{"formula": "rock-salt ZnO", "sg": "Fm-3m", "case": "+3.6% shear strain between [110] and [001]", "xc": "LDA (VWN)", "computed band gap Eg [eV]": 0.9, "expt.": "unstrained ZnO (phase not stated): band gap 3.4 eV (Zn-excess phosphor)"}
{"formula": "Cu₂NbSi₄Ta", "sg": "P4mm, No. 99", "xc": "WC", "computed band gap Eg [eV]": 0.0}
{"formula": "CaMgPtGaO6", "sg": "R3", "xc": "HSE06", "computed band gap Eg [eV]": 0.0}
{"formula": "Bi₄O₇", "sg": "P1̄, No. 2", "case": "(001) biaxial strain, ε = +1%", "xc": "HSE06", "computed band gap Eg [eV]": 2.2, "expt.": "unstrained Bi4O7 (P-1): band gap 1.82 eV (powder, UV-vis diffuse reflectance)"}
{"formula": "Hg2SiGeTe2", "sg": "Pm", "xc": "HSE06", "computed band gap Eg [eV]": 0.0}
{"formula": "Fe6AlGaSi4", "sg": "I4/mmm", "case": "-1.5% uniaxial strain along [001]", "xc": "r2SCAN", "computed band gap Eg [eV]": 0.0}
{"formula": "Co₄NbV₃", "sg": "I4/mmm, No. 139", "xc": "LDA", "computed band gap Eg [eV]": 0.0}
{"formula": "GeO₇Sc₂Si", "sg": "Cm, No. 8", "case": "(001) biaxial strain, ε = -1.5%", "xc": "MN12-SX", "computed band gap Eg [eV]": 6.8}
{"formula": "InPO4", "sg": "Cmmm", "case": "+1.8% shear strain between [010] and [100]", "xc": "HSE06", "computed band gap Eg [eV]": 3.1, "expt.": "unstrained InPO4 (orthorhombic, Cmcm): band gap 4.5 eV"}
{"formula": "AlCrNiTi", "sg": "F4̄3m, No. 216", "case": "ε_[001] = -2.4%, uniaxial", "xc": "WC", "computed band gap Eg [eV]": 0.0}
{"formula": "Br₂HSc", "sg": "P6₃/mmc, No. 194", "case": "lattice fixed to that of LuHBr₂", "xc": "LDA", "computed band gap Eg [eV]": 2.3}
{"formula": "AgCsRbSb", "sg": "Ama2, No. 40", "xc": "r2SCANh", "computed band gap Eg [eV]": 2.0}
{"formula": "Sn2PbSiO8", "sg": "C2/m", "case": "on the lattice of Sn2GeSiO8", "xc": "HSE06", "computed band gap Eg [eV]": 3.1}
{"formula": "CrGaMn₂", "sg": "Fm3̄m, No. 225", "xc": "HSE06", "remark": "doubtful", "computed band gap Eg [eV]": 0.0}
{"formula": "O₄Ti₃", "sg": "I4/mmm, No. 139", "xc": "PBEsol", "computed band gap Eg [eV]": 0.0}
{"formula": "Ti₂W₃", "sg": "R3̄m, No. 166", "case": "(0001) biaxial strain, ε = +2%", "xc": "HSE06", "computed band gap Eg [eV]": 0.0}
{"formula": "GaHPRb", "sg": "P6₃mc, No. 186", "xc": "mBEEF", "computed band gap Eg [eV]": 2.2}
{"formula": "RhRu", "sg": "P6̄m2, No. 187", "xc": "PBEsol+DMFT", "computed band gap Eg [eV]": 0.0}
{"formula": "BaCaS2", "sg": "R-3m", "case": "+1.6% biaxial strain in the (0001) plane", "xc": "LMBJ", "computed band gap Eg [eV]": 3.2}
{"formula": "HfS₂Te₂W", "sg": "P3m1, No. 156", "xc": "r2SCAN+rVV10", "computed band gap Eg [eV]": 0.0}
{"formula": "half-Heusler PtSnTi", "xc": "DD-RSH-CAM", "computed band gap Eg [eV]": 1.0}
{"formula": "SeTi", "sg": "P4/mmm, No. 123", "xc": "LDA", "computed band gap Eg [eV]": 0.0}
{"formula": "BaP₂Zn₂", "sg": "P3̄m1, No. 164", "xc": "HSE06@PBE", "computed band gap Eg [eV]": 1.2}
{"formula": "BaGaSi", "sg": "P6̄m2, No. 187", "case": "lattice fixed to that of BaCuSi", "xc": "HSE12", "computed band gap Eg [eV]": 0.0}
{"formula": "Ba2MoCuN", "sg": "P4/mmm", "xc": "HSEsol", "computed band gap Eg [eV]": 0.0}
{"formula": "B₂NP", "sg": "R3m, No. 160", "case": "(101̄0) biaxial strain, ε = +3%", "xc": "GW (G₀W₀@HSE06)", "computed band gap Eg [eV]": 1.1}
{"formula": "KNa3Te2", "sg": "P-4m2", "case": "on the lattice of KNa3Se2", "xc": "HSE06", "computed band gap Eg [eV]": 3.4}
{"formula": "ScAlRu2", "sg": "Fm-3m", "xc": "HSE12s", "computed band gap Eg [eV]": 0.0}
{"formula": "GeSn", "sg": "P6₃mc, No. 186", "case": "ε_[0001] = -1%, uniaxial", "xc": "HSE06", "computed band gap Eg [eV]": 0.0}
{"formula": "Ga₄HfSb₄Sc₃", "sg": "I4mm, No. 107", "case": "lattice fixed to that of HfTi₃Ga₄Sb₄", "xc": "r2SCAN", "computed band gap Eg [eV]": 0.0}
{"formula": "AlAs₂B₃P₂", "sg": "P3m1, No. 156", "case": "(0001) biaxial strain, ε = +2%", "xc": "HSEsol", "remark": "doubtful", "computed band gap Eg [eV]": 0.2}
{"formula": "CdHgSe₄Zn₂", "sg": "R3m, No. 160", "xc": "HSE06", "computed band gap Eg [eV]": 1.0}